Computed values

With DFT (r2SCAN), we obtain for In4SnS4 (Pa-3) a κph,a (300 K, r2SCAN BTE) of 4.37 W/m-K, a κL along b at 300 K (r2SCAN, phonon BTE) of 4.37 W/m-K, a phonon thermal conductivity along the c axis at 300 K from r2SCAN Boltzmann transport calculations of 4.37 W/m-K, a phonon mean free path at 50% cumulative lattice thermal conductivity at 300 K (BTE, r2SCAN) of 301.4 nm, an isotropic average of the lattice thermal conductivity tensor at 300 K without isotopic disorder (phonon Boltzmann equation, r2SCAN meta-GGA) of 4.38 W/m-K and a fractional four-phonon contribution to the inverse lifetime of heat-carrying phonons at 300 K from Boltzmann transport theory at the r2SCAN level of 7.3 %.

Calculations on monoclinic CoSc3Si3 (C2/m, #12) with DFT (r2SCAN) yield a shear modulus of 83 GPa and a Young's modulus of 201 GPa.

Calculations on rhombohedral Sn2Te3 (R-3m, #166) with hybrid DFT (HSE06) yield a computed Eg of 0.00 eV.

Calculations on trigonal Zr2Y3N4(02-27) surface (P-3m1, #164) with DFT-PBEsol yield a workfunction of 2.57 eV.

With DFT (r2SCAN), we obtain for tetragonal MoTmO4 (I4_1/amd, #141) a D_calc of 6.62 g/cm^3 and an energy relative to competing phases of 155 meV/atom.

With r2SCAN+rVV10, we obtain for orthorhombic PtTh6C4 (Cmcm, #63) an incompressibility of 114 GPa.

Calculations on monoclinic Zn2MgSe3 (Cc, #9) with DD-RSH-CAM with spin-orbit coupling yield a computed Eg of 3.44 eV.

With Boltzmann equation in the hybrid HSE06, we obtain for forsterite (magnesium orthosilicate) a proportion of lattice thermal conductivity due to interband phonon tunnelling at 300 K (Boltzmann transport, HSE06) of 5.66 %, a ratio of κL along the most conductive direction to that along the least conductive at 300 K (Boltzmann transport, HSE06) of 2.17, a HSE06 lattice thermal conductivity along the least conductive direction at 300 K of 5.60 W/m-K, a mode-averaged relative phonon linewidth ⟨Γ/ω⟩ (HSE06 + BTE, 300 K) of 1.36 % and a HSE06-BTE ⟨κl⟩ at 300 K of 9.47 W/m-K. Experiment gives Mg2SiO4 (Pnma) a thermal conductivity of 5.15 W/(m K) (forsterite, 295 K).

With DFT (r2SCAN), we obtain for orthorhombic In4Au2Pr(101) surface (Pnma, #62) a workfunction of 3.68 eV.

With DFT (r2SCAN), we obtain for orthorhombic Ta3O8 (Pmma, #51) a mean atomic volume of 13.4 Å^3/atom. As measured, it has a volume of 13.02 Å³/atom (diffraction).

With DFT (r2SCAN), we obtain for monoclinic NbO5As (Cc, #9) a shear modulus of 42 GPa and a Young's modulus of 101 GPa.

Calculations on Zr3W3N (Fd-3m) with DFT (r2SCAN) yield a shear modulus of 89 GPa and a Young's modulus of 234 GPa.

With r2SCAN0, we obtain for olivine-type sodium lutetium germanate a total magnetic moment per atom of 0.00 Bohr magnetons per atom.

With r2SCAN+rVV10, we obtain for rhombohedral Ga2La2Se (R-3m, #166) a total magnetic moment per atom of 0.00 Bohr magnetons per atom.

Calculations on monoclinic MgBa2O3 (C2/c, #15) with DFT (r2SCAN) yield a heat of formation of -2.80 eV/atom.

Calculations on orthorhombic AuLaO3 (Pbcm, #57) with hybrid DFT (HSE06) yield a computed Eg of 3.51 eV.

With DFT (r2SCAN), we obtain for cubic Sc3CaAsSe3 (Pm-3m, #221) a shear modulus of 53 GPa and a Young's modulus of 130 GPa.

With G0W0 with spin-orbit coupling, we obtain for orthorhombic Zr2SrBaO6 (Cmmm, #65) a computed Eg of 5.23 eV.

Calculations on orthorhombic Be2PN3 (Cmc2_1, #36) with hybrid DFT (HSE06) yield a computed direct band gap of 6.48 eV.

With hybrid DFT (HSE06), we obtain for Ag2InBSe4 (I-4) a computed Eg of 1.52 eV.

Calculations on tetragonal ErB2C2 (P4/mbm, #127) with DFT (r2SCAN) yield a heat of formation of -0.53 eV/atom.

Calculations on tetragonal Ti3ZrRa4O12 (I4mm, #107) with MPB, on r2SCAN with the gap of HSE06 yield a minimum wavelength for anomalous GVD in a waveguide of 659 nm.

Calculations on orthorhombic scandium(III) selenide (Fddd, #70) with hybrid DFT (HSE06) yield a computed Eg of 1.38 eV. As measured, it has a band gap of 2.13 eV.

With DFT (r2SCAN), we obtain for the (10-1) surface of InSn4Bi (C2/m) (remark: perhaps lowered by a distortion) a surface energy σ of 0.23 J/m^2.

With DFT (r2SCAN), we obtain for trigonal GaMn3V2 (P-3m1, #164) a largest atomic magnetic moment of 3.07 Bohr magnetons, a μ0M of 0.63 T and an abs((N_↑ − N_↓)/(N_↑ + N_↓)) at EF of 1 %.

With DFT (r2SCAN), we obtain for Ta2Ge (I4/mcm) an incompressibility of 215 GPa.

Calculations on Lu3Ga5O12 (Ia-3d) with DFT (r2SCAN) yield a DOS effective mass of electrons mde of 0.32 m_e, a valence-band DOS effective mass of 9.62 m_e, a minimum CB to CB+1 separation ΔE_min around the CBM of 1.52 eV, an effective electron mass mn* in the direction of lowest mass of 0.33 m_e, a heaviest principal electron mass of 0.33 m_e and a splitting between the spin-up and spin-down conduction band minima of 0.00 eV.

Calculations on ScZrN2 (P4/mmm) (spin-orbit: if heavy) with anisotropic Eliashberg theory in r2SCAN yield an anisotropic Eliashberg Tc (r2SCAN, with any spin-orbit correction) of 2.1 K.

Calculations on tetragonal In2CTe (I-42d, #122) with DFT (r2SCAN) yield a computed Eg of 0.66 eV.

Calculations on AcIr2Al5 (Immm) with the Boltzmann equation for a metal (on r2SCAN's electron-phonon coupling, with PBEsol's spin-orbit correction) yield an electron MFP at 300 K (r²SCAN, incl. SOC correction if any) of 6.3 nm, a phonon contribution to the electrical resistivity at 300 K of 30.41 μΩ cm, a line resistivity at 8 nm linewidth and 300 K (square cross-section, r2SCAN with any spin-orbit coupling correction) of 32.4 μΩ cm, an electron transport relaxation time τtr at 300 K (Drude model, r2SCAN, incl. any SOC correction) of 8.6 fs, a resistivity along the most resistive direction divided by that along the least resistive (r²SCAN, any spin-orbit correction included) of 2.27 and a r2SCAN electron-phonon resistivity at 300 K in the lowest-resistivity direction, including any SOC correction of 20.90 μΩ cm.

With DFT (r2SCAN), we obtain for orthorhombic Ta8RaO14 (Pbam, #55) a κph,a (300 K, r2SCAN BTE) of 7.86 W/m-K, a κL along b at 300 K (r2SCAN, phonon BTE) of 9.31 W/m-K, a phonon thermal conductivity along the c axis at 300 K from r2SCAN Boltzmann transport calculations of 10.87 W/m-K, a phonon mean free path at 50% cumulative lattice thermal conductivity at 300 K (BTE, r2SCAN) of 105.6 nm, an isotropic average of the lattice thermal conductivity tensor at 300 K without isotopic disorder (phonon Boltzmann equation, r2SCAN meta-GGA) of 9.39 W/m-K and a fractional four-phonon contribution to the inverse lifetime of heat-carrying phonons at 300 K from Boltzmann transport theory at the r2SCAN level of 2.4 %.

Calculations on cubic ordered Hg0.75Cd0.25Te(310) surface (P-43m, #215) with r2SCAN+rVV10 yield a surface energy σ of 0.35 J/m^2.